Calculated properties

## PtTe2 (P-3m1), -1% biaxial strain in the (10-10) plane
PBE+D3(BJ) results
computed bandgap: 0.00 eV
observed: PtTe2 (layered 1T, P-3m1): band gap 0.5 eV (monolayer, scanning tunneling spectroscopy)

## MoWS$_4$, atomically thin sheet, -0.75% in-plane uniaxial strain perpendicular to the shortest lattice vector
Stillinger-Weber (force field) results
E(ε) − E(0): 0.548 meV/atom
uniaxial stress (tension positive): -0.832 N/m

## CrZn2Te3 (Imm2)
MACE-MPA-0 (machine-learned potential) results
ΔE$_f$: -0.27 eV per atom

## Sn$_2$PbBaO$_6$ (No. 38), ε$_{biax}$ = -3% in the (100) plane
GGA-PBEsol results
E(ε) − E(0): 25.70 meV/atom
half-trace of the in-plane stress tensor (compression negative): -10.53 GPa